Computed values

When tin monocarbide in P63mc, no. 186 is calculated with DFT (r2SCAN), the atomic volume is 16.1 A^3/atom.
When Cs4BiTaCl12 in P-3m1, no. 164 is calculated with DFT-PBE, the reciprocal of the direction-averaged inverse hole effective mass is 3.152 m0.
We ran DFT-PBEsol on copper iron diselenide in P3m1, no. 156 and found that its atomic volume is 21.1 A^3/atom. Experiment gives CuFeSe2 (P-42c) a volume of 21.12 Å³/atom (diffraction).
When Sc3Al2InN6 in P-1, no. 2 (P-1 order with 36% unlike pairs) is calculated with DFT (r2SCAN), the atomic volume is 10.7 A^3/atom.
When GeSi2 in P3m1 is calculated with hybrid DFT (HSE06), the calculated E_gap is 0.88 eV.
We ran revPBE on ordered GeS0.5Se1.5 in C2, no. 5 (-1% biaxial strain in the (100) plane) and found that its atomic volume is 30.0 A^3/atom.
We ran DFT (r2SCAN) on Na2Co3TaO8 in P1 and found that its magnetic moment is 0.00 Bohr magnetons per atom.
We ran DFT (r2SCAN) on B2 nickel monoaluminide and found that its length of lattice vector a is 2.862 Å, its mass per unit volume is 6.071 g/cm^3, its average nearest-neighbor distance is 2.478 Å, its shortest Ni–neighbor distance in the first coordination shell is 2.478 Å and its distance from nickel to the furthest atom in its first coordination sphere is 2.478 Å. In experiments on NiAl (Pm-3m), a = 2.887 Å (298 K) and the density is 5850 kg/m³.
We ran DFT-PBE on MnWF6 in R-3, no. 148 (+1.6% biaxial strain in the (0001) plane, other dimensions held) and found that its average nearest-neighbor distance is 2.005 Å, its shortest F–neighbor distance in the first coordination shell is 1.988 Å and its distance from fluorine to the furthest atom in its first coordination sphere is 2.125 Å.
When Zn3InAlO6 in R3m (+1% biaxial strain in the (0001) plane) is calculated with DFT (r2SCAN), the calculated smallest direct gap is 1.733 eV.
We ran DFT-PBEsol on ordered Mg0.5Zn0.5O in R-3m, no. 166 (-1% uniaxial strain along [0001]) and found that its lowest zone-centre optic mode frequency (negative when imaginary) is 171.5 cm-1 and its ε∞ (isotropic average) is 4.021.
We ran DFT-PBE on MgHfAs2 in I-42d, no. 122 and found that its atomic volume is 28.0 A^3/atom.